1. YAuZn2Ge [I4mm]: vdW-DF-cx heat of formation -0.6 eV/atom
2. Y3SiN [Cmcm]: DFT-r2SCAN heat of formation -1.1 eV/atom
3. LiLa2NbO6 [R3]: BEEF-vdW V/N 13 Å³ per atom
4. Be8HfTa3 [Fmmm]: PET-MAD-S 1.6 (machine-learned potential) Hill shear modulus 121.1 GPa, Young's modulus (Voigt–Reuss–Hill average) 285.5 GPa, νH 0.179, longitudinal sound velocity vl (polycrystalline) 5.716 km s⁻¹, shear sound speed (polycrystalline) 3.576 km s⁻¹, ΘD (elastic) 518.1 K
5. cubic perovskite BaNbO3 [Pm-3m]: DFT (LDA) V/N 13 Å³ per atom [experiment: volume 13.18 Å³/atom (diffraction)]
6. NbTi2SSe5 [P3m1], biaxial ε∥ = +3%, (0001) plane: r2SCAN+rVV10 strain along the (0001) plane normal -1.662 %
7. Ru3Cu2Co7 [P3m1]: DFT-r2SCAN (remark: doubtful: it includes the strain energy of another functional's geometry) heat of formation 0.2 eV/atom
8. TaMo2PtSe8 [P2/m]: DFT-HSE06 density of states within about 0.4 eV of the Fermi energy 0.395 states/eV per atom
9. MgCo4In3 [P4/mmm]: TM density of states within about 0.2 eV of the Fermi energy 0.431 states/eV per atom
10. C12H12Br4CuN2 [P-1], +0.8% biaxial strain in the (100) plane: HSE06+D3(BJ) (remark: doubtful: a missing or small moment may come from starting with too little spin, or none) density of states within about 0.4 eV of the Fermi energy 0.068 states/eV per atom
11. Y4SeO2 [R-3m]: MACE-MPA-0 (machine-learned potential) softest optical mode frequency at q = 0 (negative if unstable) 67.83 cm⁻¹
12. InGa2Se4 [P-42m], biaxial ε∥ = +2.4%, (100) plane: PET-OMat-S (machine-learned potential) E(ε) − E(0) 1.510 meV per atom, mean biaxial stress (tension positive) 0.316 GPa
13. Ca2Pt2Al [Immm]: BLYP calculated Eg 0.0 eV
14. SrCaFeGeO6 [P42/mmc]: TM net magnetization 0.4 μ_B/atom
15. RuCo2NiIrAl5 [Amm2]: DFT (LDA) net magnetization 0.0 μ_B/atom
16. In2AlSe4 [I-4]: DFT-PBEsol heat of formation -0.5 eV/atom